Computed values

r2SCAN run on Ni2Sn3 in P63/mmc finished: mean atomic volume = 18.7 Å3/atom
r2SCAN-L run on tetragonal lithium peroxide in P42/mnm, under an applied pressure of 12 GPa finished: mean atomic volume = 7.7 Å3/atom [expt.: LiO (P63/mmc) at ambient pressure: volume 8.37 Å³/atom (diffraction)]
PBEsol run on orthorhombic In2La3 in Immm finished: mean atomic volume = 30.5 Å3/atom
PET-MAD-S 1.6 (machine-learned potential) run on AlNb2MoW2 in C2/m finished: mean atomic volume = 16.3 Å3/atom
r2SCAN run on rhombohedral Bi2AuK5 in R-3m finished: mean atomic volume = 38.6 Å3/atom
PBEsol run on cubic AuKTe in F-43m finished: mean atomic volume = 28.3 Å3/atom [expt.: AuKTe (P63/mmc): volume 30.36 Å³/atom (diffraction)]
r2SCAN run on pyrochlore lutetium titanate, under an applied pressure of 4.5 GPa finished: mean atomic volume = 11.1 Å3/atom
r2SCAN run on monoclinic PtSnCa2O6 in C2/m finished: mean atomic volume = 11.9 Å3/atom
PBEsol run on cubic BiSnPd4 in F-43m finished: mean atomic volume = 18.0 Å3/atom
HISS+SOC run on C15 TiCo2 in Fd-3m finished: mean atomic volume = 11.7 Å3/atom [expt.: volume 12.55 Å³/atom (diffraction)]
PET-OMat-S (machine-learned potential) run on Cu2GeSTe2 in Imm2, -1.5% uniaxial strain along [001] finished: mean atomic volume = 24.3 Å3/atom
r2SCAN run on tetragonal OsSc2Mg3 in P4/mmm finished: mean atomic volume = 21.0 Å3/atom
PET-OMat-S+D3(BJ) (machine-learned potential) run on Cd2Cl3Br in Pmm2 finished: mean atomic volume = 26.8 Å3/atom
LDA run on orthorhombic silicon monosulfide in Cmc21 finished: mean atomic volume = 20.8 Å3/atom
r2SCAN+D3(BJ) run on orthorhombic In4NAs3 in Pmm2 finished: mean atomic volume = 24.3 Å3/atom
PET-MAD-S 1.6 (machine-learned potential) run on orthorhombic Au8La2SrBa in Immm finished: mean atomic volume = 25.6 Å3/atom
WC run on monoclinic Al2InScN4 in P2/m, under an applied pressure of 6 GPa finished: mean atomic volume = 9.8 Å3/atom
PBEsol run on orthorhombic Ga5N4P in Imm2 finished: mean atomic volume = 12.8 Å3/atom
r2SCAN+D3(BJ) run on tetragonal Nb4Ti4Se3S in I4mm finished: mean atomic volume = 17.9 Å3/atom
rev-vdW-DF2 run on zinc-blende germanium carbide in F-43m finished: mean atomic volume = 12.4 Å3/atom
HSE06 run on Li2RhIn in F-43m finished: mean atomic volume = 15.3 Å3/atom
MACE-MPA-0 (machine-learned potential) run on cubic AgPd in Fd-3m finished: mean atomic volume = 16.5 Å3/atom
HSE06 run on hexagonal AgCaP in P63/mmc finished: mean atomic volume = 21.0 Å3/atom [expt.: AgCaP (P-62m): volume 19.93 Å³/atom (diffraction)]
PET-OMat-S (machine-learned potential) run on orthorhombic Mo2WTaP4 in Fmm2 finished: mean atomic volume = 14.9 Å3/atom
HSE06 run on monoclinic Ga2S2Te in Cc, -3% axial strain in the [100] direction finished: mean atomic volume = 25.9 Å3/atom
PBEsol run on orthorhombic MoTiGe2Si2 in Amm2, -1% axial strain in the [001] direction finished: mean atomic volume = 14.3 Å3/atom
r2SCAN+D3(BJ)-ATM run on BaSrAuZn in R3m finished: mean atomic volume = 36.5 Å3/atom
PBEsol run on cubic PtPdTi6 in Pm-3, ε_biax = +1.5% in the (110) plane finished: mean atomic volume = 15.7 Å3/atom
r2SCAN+SOC run on tetragonal Zn3Hf in P4/mmm finished: mean atomic volume = 15.8 Å3/atom
BEEF-vdW run on orthorhombic AlInAsSb in Pmm2, -1.2% axial strain in the [010] direction finished: mean atomic volume = 29.9 Å3/atom
PBEsol run on monoclinic V6C5 in C2/m finished: mean atomic volume = 9.5 Å3/atom [expt.: V6C5 (P3112): volume 9.79 Å³/atom (diffraction)]
PBEsol run on tetragonal Hf2GeAs3 in P-4m2 finished: mean atomic volume = 18.1 Å3/atom